Calculated properties

tetragonal YFe4Sn6 (#121) was studied in r²SCAN, where its magnetization M equals 0.8 Bohr magnetons per atom. Within HSE, orthorhombic MnFe6Al5 (#65) is found to have a magnetization M of 1.4 Bohr magnetons per atom. hexagonal GdCd3 (#194) was studied in HSEsol, where its magnetization M equals 1.8 Bohr magnetons per atom. monoclinic Hf2TaNbCr2N6 (#5) was studied in MS1, where its magnetization M equals 0.4 Bohr magnetons per atom. tetragonal ScMnGe(100) (#129) (thickness t = 9.5 Å) was studied in vdW-DF2, where its magnetization M equals 0.7 Bohr magnetons per atom. UFe2P2 (I4/mmm) was studied in PBEsol+SOC, where its magnetization M equals 0.0 Bohr magnetons per atom. orthorhombic MnFe5Al6(010) (#65) (thickness t = 6.1 Å) was studied in r²SCAN, where its magnetization M equals 1.3 Bohr magnetons per atom. Within r²SCAN+rVV10, the (11-20) surface of LaCrAs2 (R-3m) (6.0 Å film) is found to have a magnetization M of 0.8 Bohr magnetons per atom. Within GGA-PBEsol, orthorhombic perovskite lanthanum vanadium trioxide(100) (thickness t = 5.5 Å) (remark: not the ground state) is found to have a magnetization M of 0.4 Bohr magnetons per atom. Within r²SCAN, trigonal KCrOsO6(11-20) (#149) (thickness t = 10.2 Å) (remark: not the ground state) is found to have a magnetization M of 0.2 Bohr magnetons per atom. The (001) surface of Ta2TiO6 (P42/mnm) (8.9 Å film) was studied in r²SCAN, where its magnetization M equals 0.0 Bohr magnetons per atom. Nb2TiVS2O6 (Amm2) was studied in GGA-PBEsol, where its magnetization M equals 0.1 Bohr magnetons per atom. Within r²SCAN+D3(BJ), a freestanding sheet of monoclinic VPtSe4 (#12) (number of layers: 2) is found to have a magnetization M of 0.2 Bohr magnetons per atom. When FeB (Pnma) is measured, the saturation moment per atom is 0.56 μB (FeB type, bulk magnetic measurements). Within GGA-PBEsol, B27 iron monoboride is found to have a magnetization M of 0.6 Bohr magnetons per atom. orthorhombic BaSr2RhO5(010) (#71) (thickness t = 8.9 Å) was studied in GGA-PBEsol, where its magnetization M equals 0.1 Bohr magnetons per atom. Within r²SCAN, Ir2BiO6 (P-31m) (remark: not the ground state) is found to have a magnetization M of 0.3 Bohr magnetons per atom. triclinic Co2Rh4Ni5 (#2) was studied in HSE (remark: doubtful), where its magnetization M equals 1.1 Bohr magnetons per atom. A freestanding sheet of tetragonal FeWO4Cl (#129) (number of layers: 2) was studied in TASK (remark: not the ground state), where its magnetization M equals 0.7 Bohr magnetons per atom. Within r²SCAN, tetragonal FeRhNi2(100) (#139) (thickness t = 7.1 Å) is found to have a magnetization M of 1.4 Bohr magnetons per atom. Measurements on CuFeSb (P4/nmm) find a saturation moment per atom of 0.5667 μB (polycrystal, 2 K, SQUID magnetometry). Within HSE, rhombohedral CuFeSb (#160) is found to have a magnetization M of 1.0 Bohr magnetons per atom. tetragonal SmNi4Sn2(100) (#140) (thickness t = 7.6 Å) was studied in GGA-PBEsol, where its magnetization M equals 0.8 Bohr magnetons per atom. Within EV93, tetragonal PtNi8(101) (#139) (thickness t = 12.8 Å) is found to have a magnetization M of 0.6 Bohr magnetons per atom. tetragonal SrPdMnGe2 (#119) was studied in r²SCAN, where its magnetization M equals 0.7 Bohr magnetons per atom. trigonal FeCo5Pd2 (#156) was studied in HSE12 (remark: doubtful: the cells may be in different spin or electronic states, so their differences needn't come from the stated change), where its magnetization M equals 1.8 Bohr magnetons per atom.